Calculated properties

Q: What does DFT (PBEsol) give for a neutral V(Mo) center (site 1 of 3) in Mo5RuIrAl in Pmm2 (32-atom cell, μi = μi(pure element))?
A: The formation enthalpy is 2.98 eV.

Q: What does DFT (PBEsol) give for GaAl2As2Sb in Imm2?
A: The isotropic aggregate VS is 2.869 km/s and the θD from the mean sound velocity is 325.8 K.

Q: What does DFT (PBEsol) give for LiAuC2 in P-6m2?
A: The theoretical minimum direct band gap is 1.402 eV.

Q: What does DFT (r2SCAN) give for a (11-20)-oriented slab of ScPdSi (~11 Å thick, indexed on the ordered crystal's axes, outermost Pd replaced by Au)?
A: The near-Fermi-level density of states (DOS, window half-width ≈ 0.2 eV) is 0.497 states/eV per atom.

Task: estimate the HISS result for Y6BS5(010) in C2/m (slab thickness = 11.6 Å) (remark: doubtful: it includes the strain energy of another functional's geometry).
Answer: surface energy σ 1.05 J/m2

Q: What does DFT (PBEsol) give for a Cu(Zn) center (8-fold site) in BaMg6Zn4 in P-6m2 (1/12 substitution)?
A: The near-Fermi-level density of states (DOS, window half-width ≈ 0.4 eV) is 0.432 states/eV per atom.

Task: estimate the HISS result for HfTi2Ga2(100) in P4/mbm (slab thickness = 10.8 Å) (remark: doubtful: it includes the strain energy of another functional's geometry).
Answer: surface energy σ 2.27 J/m2

Q: What does SevenNet-0 (machine-learned potential) give for ErAuSn in P63mc?
A: The volume is 23.8 Å^3/atom.
When ErAuSn (F-43m) is measured, the volume is 24.02 Å³/atom (diffraction).

Q: What does PET-MAD-S 1.6 (machine-learned potential) give for Zr4AuAg(110) in P4/mmm (slab thickness = 9.2 Å)?
A: The surface energy σ is 1.81 J/m2.

Q: What does DFT (LDA) give for BaGa2Se4 in Cccm?
A: The direction-averaged hole mass mh (harmonic mean) is 0.584 m_0.

Task: estimate the DFT (r2SCAN) result for a Li(Ag) center (12-fold site) in Sr2Pt5Ag5 in Pmmm (1/10 substitution).
Answer: near-Fermi-level density of states (DOS, window half-width ≈ 0.4 eV) 0.333 states/eV per atom

Task: estimate the HLE17 result for an Al(V) center (4-fold site) in Sc2VO5 in I-4 (1/5 substitution).
Answer: net μ_spin per cell 2.995 μ_B and highest spin magnetic moment among all atomic sites 0.877 μ_B